Simulation summary

ordered Sn0.5Si0.5O2 (#65) ((001) biaxial strain, ε = -1.5%) was studied in rigid-ion Morse (force field), where its total energy per atom referenced to zero strain equals 7.144 meV/atom and its mean biaxial stress (tension positive) equals -7.700 GPa.
Within r²SCAN, InSbTeSe (#46) (in the InGaTeSe lattice) is found to have an average nearest-neighbor distance ⟨dNN⟩ of 2.846 Å and a mean bond length between the Sb site and its 4 nearest neighbours of 3.167 Å.
Na2GeO3 (#36) was studied in LDA, where its effective mass of electrons equals 0.41 mₑ.
Within PBE, Hf4ZrC2N3 (#44) ((001) biaxial strain, ε = +1%) is found to have a density of states within about 0.2 eV of the Fermi energy of 0.271 states/eV per atom, a total energy per atom referenced to zero strain of 3.933 meV/atom and a mean biaxial stress (tension positive) of 5.348 GPa.
In2GaBAs4 (#6) was studied in PBEsol, where its V/N equals 22.6 Å^3/atom.
Bi3Ge (#8) was studied in PBE, where its V/N equals 32.5 Å^3/atom.
MoAl (#65) was studied in r²SCAN, where its isotropic aggregate VS equals 3.646 km/s and its Debye temperature from elastic constants equals 490.1 K.
ordered PtTe0.5Se1.5 (#10) ((001) biaxial strain, ε = +2%) was studied in LDA (remark: doubtful), where its density of states within about 0.4 eV of the Fermi energy equals 0.304 states/eV per atom.
A sheet of GaSe (+1% uniaxial strain along a shortest lattice vector) was studied in r²SCAN, where its E_vac − E_VBM equals 6.03 eV.
Within PBE+D3(BJ), SnSSe (P63mc) is found to have a V/N of 24.0 Å^3/atom.
Pd6Si2Ge (#190) was studied in SevenNet-0 (machine-learned potential), where its ΔHf equals -0.63 eV atom⁻¹.
Within PBEsol, Pb4SnS5 (I4/mmm) (on the lattice of Pb4SnSe5) is found to have an average nearest-neighbor distance ⟨dNN⟩ of 2.964 Å and a mean bond length between the S site and its 6 nearest neighbours of 3.033 Å.
Within PBEsol, ordered Ta0.25Nb0.75S2 (#10) is found to have a V/N of 19.0 Å^3/atom.
Within revPBE, NaBiS2 (#166) is found to have a calculated minimum vertical band gap of 1.683 eV. Experiment gives NaBiS2 (alloy, Fm-3m) a band gap of 1.4 eV (nanostructure, optical absorption).
Within PBE, tetragonal KHF2 (uniaxial strain ∥ [100]: -0.75%) (remark: without LO-TO splitting) is found to have a highest optical phonon frequency at Γ of 1518 cm⁻¹. Experimentally, unstrained KHF2 (I4/mcm) has a highest zone-centre phonon of 1450 cm⁻¹ (infrared absorption between 90 and 293 K).
A nanosheet of H2FeO2 (biaxial in-plane strain ε = +0.5%) was studied in r²SCAN, where its CBM depth below vacuum equals 1.07 eV.